Q: What does DFT (LDA) give for rhombohedral ordered Sn₀.₂₅Ge₀.₇₅ (R3m) (-1.5% [112̄0] uniaxial strain)?
A: The average DOS within approximately ±0.2 eV of the Fermi level is 0.040 states/eV per atom, the E_strained − E_unstrained is 1.821 meV per atom and the applied uniaxial stress (σ > 0 for tension) is -1.581 GPa.

Task: estimate the PET-OMat-S+D3(BJ) (machine-learned potential) result for CdCl2 (R-3m) (+1.5% uniaxial strain along [1-100]).
Answer: volume per atom 25.4 Å³ per atom
Experimentally, unstrained CdCl2 (R-3m) has a volume of 24.94 Å³/atom (diffraction).